Computed values

When CaZn5 [P6/mmm, No. 191] is calculated with DFT-PBE, the density is 5.713 g/cm³, the mean distance to the nearest neighbour is 2.707 Å, the lattice constant a is 5.401 Å, the lattice constant c is 4.222 Å and the mean distance from the Zn site to its first shell of neighbours is 2.650 Å. When it is measured, a = 5.4, c = 4.22 Å (Zn5Ca type).
When GeSi4 [Cm] (-1% biaxial strain in the (100) plane) is calculated with PBE0@PBE, the calculated band gap is 1.6 eV. Experimentally, Si0.8Ge0.2 (alloy, amorphous) has an optical gap of 1.62 eV (film, hydrogenated (a-Si1-xGex:H), glow discharge).
We ran DFT (LDA) on CoPd3Ni2 [C2/m] (-4.5% uniaxial strain along [001]) and found that its magnetic moment is 0.7 μB/atom.
When HfWTi2O8 [Pmm2, No. 25] (+0.75% biaxial strain in the (001) plane) is calculated with PET-MAD-S 1.6 (machine-learned potential) (remark: doubtful: it relaxed to a cell whose proportions differ from the given one's by over 8%), the volume is 17 Å³/atom.
When CoNi2Si6 [Immm, No. 71] (at 10 GPa) is calculated with DFT (LDA), the calculated band gap is 0.0 eV.
When ZnSn3O4 [P4mm, No. 99] (at 3 GPa) is calculated with rVV10, the volume is 17 Å³/atom.
We ran DFT-PBE on K5NBr2 [P4/mmm] (remark: doubtful) and found that its density of states within about 0.2 eV of the Fermi level is 0.203 states/eV per atom.
When BaFe2ZrO6 [P4/mmm] is calculated with DFT-PBEsol, the density of states within about 0.2 eV of the Fermi level is 0.526 states/eV per atom, the spin polarisation near the Fermi level is -62.98 % and the largest spin moment on one atom is 2.105 μB.
We ran DFT-PBE on a sheet of HfSnTe4 and found that its work function is 5.2 eV.
We ran PET-OMAD-S (machine-learned potential) on Hg4SSe3 [P3m1] (-2.4% biaxial strain in the (0001) plane) and found that its volume is 27 Å³/atom.
We ran RPBE on SnZr2CGe2 [P3m1, No. 156] (remark: doubtful: it includes the strain energy of another functional's geometry) and found that its formation energy is 0.2 eV/atom.
We ran DFT-PBEsol on VAlO3 [R32, No. 155] (+1.5% biaxial strain in the (0001) plane) and found that its strain normal to the (0001) plane is -1.259 %.
When AgTlSe2 [I4_1/amd, No. 141] is calculated with DFT-PBEsol, the volume is 23 Å³/atom. Measurements on AgTlSe2 (P-31m) find a volume of 28.01 Å³/atom (diffraction).
We ran PET-MAD-S 1.6 (machine-learned potential) on Hf5CN4 [C2/m, No. 12] and found that its formation energy is -1.8 eV/atom.
We ran DFT-HSE06 on HfTi3S8 [Cm, No. 8] and found that its calculated band gap is 0.9 eV.
When sinoite (Si2N2O) (-2.4% biaxial strain in the (001) plane) is calculated with DFT (LDA) (remark: doubtful), the hole mass (harmonic mean over directions) is 4.306 m_e.